Simulation summary

HfO2 in Pca21; PBEsol; ΔE relative to P21/c 19.81 meV/atom
Ti₅NiSnGe in Amm2, #38; PBE; electronic DOS in a window of about ±0.2 eV centered on the Fermi energy 1.061 states/eV per atom
ThRh₂Si₂ in I4/mmm, #139, biaxially strained by +2.4% in the (100) plane; WC; computed bandgap 0.00 eV
MnSbSe₂I in C2/m, #12, FM ordering; r2SCAN; lattice constant a 13.47 Å; cell parameter along the b axis 4.044 Å; c-axis lattice parameter 10.26 Å; D_calc 5.489 g/cc; ⟨dNN⟩ 2.694 Å; cell angle beta (conventional cell) 91.72 °; vs experiment: MnSbSe2I (C2/m): a = 13.319, b = 4.036, c = 10.105 Å (153 K, X-ray diffraction, on the paper's own axes)
VCo2AlO6 in R3; PBE (remark: doubtful); total magnetic moment per atom 0.20 μ_B/atom
HfTaC₂ in R3̄m, #166; r2SCAN; ΔEf -1.00 eV atom⁻¹
Ga₃Al₃P₅As in P3m1, #156, biaxially strained by +0.5% in the (0001) plane; GFN1-xTB (tight binding); cell volume per atom 22.2 Å^3/atom
rhombohedral ScF₃ in R3̄c, #167; PET-OMAD-S (machine-learned potential) (remark: doubtful); cell volume per atom 16.3 Å^3/atom; vs experiment: ScF3 (Pm-3m): volume = 16.15 Å³/atom (300 K, diffraction)
SnPb2Si3Ge6 in P31m, -2.4% biaxial strain in the (0001) plane; PBEsol; min. optical phonon freq. at Γ (imag. as negative) 33.87 cm-1
LiAu₂As₂ in I4/mmm, #139; r2SCAN; electronic DOS in a window of about ±0.2 eV centered on the Fermi energy 0.213 states/eV per atom
FeO in Fm-3m; RPBE; electronic DOS in a window of about ±0.2 eV centered on the Fermi energy 0.612 states/eV per atom; Fermi-surface average of vF 3.113 10⁵ m/s; DOS spin polarization near EF -99.92 %; largest single-site spin moment (m_max) 3.738 μB; vs experiment: ordered moment = 4.03 μB (for Fe, for the composition Fe₀.₉₉O, at 8 K, by neutron diffraction, on a powder)
ZnHfO3 in R3c; r2SCAN; cell volume per atom 11.5 Å^3/atom
MgCu₃O₄ in P4̄3m, #215, at 4 GPa; PBEsol; electronic DOS in a window of about ±0.2 eV centered on the Fermi energy 1.103 states/eV per atom; largest single-site spin moment (m_max) 0.000 μB
MnCdO4 in Imma, at 9 GPa; PBEsol; cell volume per atom 12.2 Å^3/atom
Hf₄ZrC₄O in R3m, #160, [11̄00] axis strained uniaxially by +0.8%; PBE; lattice constant a 3.311 Å; c-axis lattice parameter 40.07 Å; D_calc 11.44 g/cc; ⟨dNN⟩ 2.283 Å; shortest Hf–neighbor distance in the first coordination shell 2.231 Å; maximum first-shell Hf–neighbour separation r_max 2.399 Å
Ge₄SSe₃ in Pm, #6, biaxially strained by -1% in the (001) plane; rev-vdW-DF2; cell volume per atom 22.6 Å^3/atom
NiRh₂Sn in Fm3̄m, #225; MACE-MPA-0 (machine-learned potential); ΔEf -0.27 eV atom⁻¹
Cd₃S₂Se in P3̄m1, #164; r2SCAN; computed bandgap 0.29 eV
KTl2Mn2F7 in I4/mmm; r2SCAN; largest single-site spin moment (m_max) 4.590 μB
orthorhombic BaTiO₃; AM05; computed bandgap 2.20 eV; vs experiment: BaTiO3 (tetragonal, P4mm): band gap = 3.2 eV
NiTi2 in Fm-3m; PBE; ΔEf 0.05 eV atom⁻¹; vs experiment: NiTi2 (Fd-3m): formation enthalpy = -20 kcal/mol (298 K)
YSc₄N₅ in Immm, #71, biaxially strained by +3% in the (001) plane; PBE; lattice constant a 3.340 Å; cell parameter along the b axis 4.750 Å; c-axis lattice parameter 16.05 Å; D_calc 4.417 g/cc; ⟨dNN⟩ 2.288 Å; shortest N–neighbor distance in the first coordination shell 2.263 Å
Ba₃Ti₂SnO₉ in P4/mmm, #123, at 12 GPa; PBE; computed bandgap 1.92 eV
rutile GeO₂, biaxially strained by +1.5% in the (001) plane; LDA; computed bandgap 1.01 eV; vs experiment: unstrained GeO2 (rutile, P42/mnm): band gap = 4.68 eV (10 K, optical absorption)